hexagonal La3CuGeS7 (P6_3, No. 173) | HSE | calculated widest gap near the Fermi level 2.714 eV | calculated gap between filled and empty levels 2.714 eV [expt.: band gap 2.57 eV]
CdZn5Te6 (R3), Ga substituting for Zn (site 3 of 3), 1 in 20 | HSE | calculated widest gap near the Fermi level 1.378 eV | largest spin moment on one atom 0.193 μB
cubic PbSe2 (Pa-3, No. 205) | SCAN+rVV10 | calculated widest gap near the Fermi level 0.613 eV | calculated gap between filled and empty levels 0.613 eV
trigonal Cd3Hg2ZnS6 (P3m1, No. 156) | HSE | calculated widest gap near the Fermi level 1.298 eV | calculated gap between filled and empty levels 1.298 eV
monoclinic ScInCrF6 (C2, No. 5) | r²SCAN+rVV10 | calculated widest gap near the Fermi level 1.868 eV | calculated gap between filled and empty levels 1.868 eV
KCuTe (P63/mmc), Zn substituting for Cu, 1 in 8 | DD-RSH-CAM | calculated widest gap near the Fermi level 1.149 eV | calculated gap between filled and empty levels 0.000 eV
tetragonal Ba2CoSi2O7 (P-42_1m, No. 113), Sr on the Ba site (Sr_{Ba}), dopant: Sr, 25% | HSE | calculated widest gap near the Fermi level 4.556 eV | calculated gap between filled and empty levels 4.556 eV | net spin moment of the cell 6 μB | largest spin moment on one atom 2.628 μB
monoclinic ZrSn3S4Se4 (C2/m, No. 12), Cl on the S site (Cl_{S}) (next to 3 Sn), substitution level 1/8 | HSE | calculated widest gap near the Fermi level 0.580 eV | calculated gap between filled and empty levels 0.000 eV
monoclinic In4Ga3AlAs8 (Pm, No. 6), neutral In on the Ga site (In_{Ga}) (site 1 of 3), periodic cell with 32 atoms | r²SCAN+D3(BJ)-ATM | calculated widest gap near the Fermi level 0.585 eV | calculated gap between filled and empty levels 0.585 eV
NaAuI4O12 (P1) | HSE | calculated widest gap near the Fermi level 3.720 eV | calculated gap between filled and empty levels 3.720 eV [expt.: band gap 2.6 eV]
tetragonal Sn2TiO4 (P4_2/mbc, No. 135), Pt on the Sn site (Pt_{Sn}), substitution level 1/8 | HSE (remark: doubtful) | calculated widest gap near the Fermi level 1.293 eV [expt.: undoped Sn2TiO4 (P42/mbc): band gap 1.5 eV (powder, surface photovoltage spectroscopy)]
monoclinic Ba6PtS5 (C2/m, No. 12), Cl on the S site (Cl_{S}) (site 3 of 3), substitution level 1/15 | rMS-RPBEl | calculated widest gap near the Fermi level 2.679 eV | calculated gap between filled and empty levels 0.000 eV
monoclinic Cu2CdSiS3Se (Cm, No. 8), Te on the S site (Te_{S}) (site 1 of 2), substitution level 1/12 | r²SCAN50+SOC | calculated widest gap near the Fermi level 4.435 eV | calculated gap between filled and empty levels 4.435 eV
rhombohedral Li2PdTeO6 (R3, No. 146), Br on the Te site (Br_{Te}), substitution level 1/4 | HSE (remark: doubtful) | calculated widest gap near the Fermi level 1.659 eV
tetragonal RbNaS (P4/nmm, No. 129), Pb on the Na site (Pb_{Na}), substitution level 1/8 | PBEsol+D3(BJ) | calculated widest gap near the Fermi level 1.875 eV | calculated gap between filled and empty levels 0.000 eV
MgCdTe2 (Pmc21), Zn substituting for Mg, 1 in 8 | DD-RSH-CAM | calculated widest gap near the Fermi level 2.782 eV | calculated gap between filled and empty levels 2.782 eV
rhombohedral FrKCl2 (R-3m, No. 166) | DD-RSH-CAM | calculated widest gap near the Fermi level 8.207 eV | calculated gap between filled and empty levels 8.207 eV
trigonal InGa3Sb4 (P3m1, No. 156), Al on the In site (Al_{In}), substitution level 1/4 | PBEsol0 | calculated widest gap near the Fermi level 1.159 eV | calculated gap between filled and empty levels 1.159 eV [expt.: undoped Ga0.75In0.25Sb (alloy, F-43m): band gap 0.5 eV (polycrystal, 300 K, electrical and optical)]
rhombohedral GaGeSe (R-3m, No. 166), neutral interstitial Ge (Ge_{i}), periodic cell with 24 atoms | HSE06+D3(BJ) | calculated widest gap near the Fermi level 0.414 eV | calculated gap between filled and empty levels 0.000 eV
β-Ga2Se3 (Cc, No. 9), Cu on the Ga site (Cu_{Ga}) (site 2 of 2), substitution level 1/12 | HSE | calculated widest gap near the Fermi level 1.403 eV | calculated gap between filled and empty levels 0.000 eV [expt.: undoped Ga2Se3 (β, Cc): band gap 1.98 eV (300 K, electrical)]
triclinic Zn6S3SeTe2 (P1, No. 1) | HSE | calculated widest gap near the Fermi level 1.878 eV | calculated gap between filled and empty levels 1.878 eV
orthorhombic Ag3PSe4 (Pmn2_1, No. 31), In on the Ag site (In_{Ag}) (site 2 of 2), substitution level 1/12 | RS-DDH | calculated widest gap near the Fermi level 1.379 eV | calculated gap between filled and empty levels 1.379 eV
tetragonal Li2InGaSe4 (I-4, No. 82) | PBE0 | calculated widest gap near the Fermi level 3.608 eV | calculated gap between filled and empty levels 3.608 eV
rhombohedral Ba2La2ZnW2O12 (R-3, No. 148), Nb on the W site (Nb_{W}), substitution level 1/4 | GGA-PBEsol | calculated widest gap near the Fermi level 3.106 eV | calculated gap between filled and empty levels 0.000 eV [expt.: undoped Ba2La2ZnW2O12 (R-3): band gap 3.75 eV (powder, diffuse reflectance)]
ZrPdSi (Pnma), Ge substituting for Si, 1 in 8 | B3LYP (remark: doubtful: the cell isn't fully relaxed) | calculated widest gap near the Fermi level 0.466 eV | calculated gap between filled and empty levels 0.466 eV
Cs2Li4AsSb (Pmm2) | SOGGA | calculated widest gap near the Fermi level 0.702 eV | calculated gap between filled and empty levels 0.702 eV
rhombohedral Cs2InBiI6 (R-3, No. 148), Sn on the Bi site (Sn_{Bi}), substitution level 1/4 | HSE | calculated widest gap near the Fermi level 0.726 eV | calculated gap between filled and empty levels 0.000 eV
In7GaP5As3 (P3m1), neutral P vacancy (site 2 of 5), 48-atom cell | M05 (remark: doubtful) | calculated widest gap near the Fermi level 0.457 eV | net spin moment of the cell 1 μB
orthorhombic Ta2O5 (Cmcm, No. 63) | r²SCAN | calculated widest gap near the Fermi level 3.638 eV | calculated gap between filled and empty levels 3.638 eV [expt.: Ta2O5 (phase not stated): band gap 4.2 eV (300 K)]
rhombohedral HgZn2S3 (R3m, No. 160), Cu on the Zn site (Cu_{Zn}) (site 1 of 2), substitution level 1/8 | HSE (remark: doubtful) | calculated widest gap near the Fermi level 1.576 eV | net spin moment of the cell 0.000 μB | largest spin moment on one atom 0.000 μB
B1 PbS | LAK | calculated widest gap near the Fermi level 1.088 eV | calculated gap between filled and empty levels 1.088 eV [expt.: band gap 0.42 eV (NaCl type, 300 K, direct)]
W2SSe3 (Imm2), I substituting for Se (site 2 of 3), 8.33% I | mBEEF | calculated widest gap near the Fermi level 0.833 eV | calculated gap between filled and empty levels 0.000 eV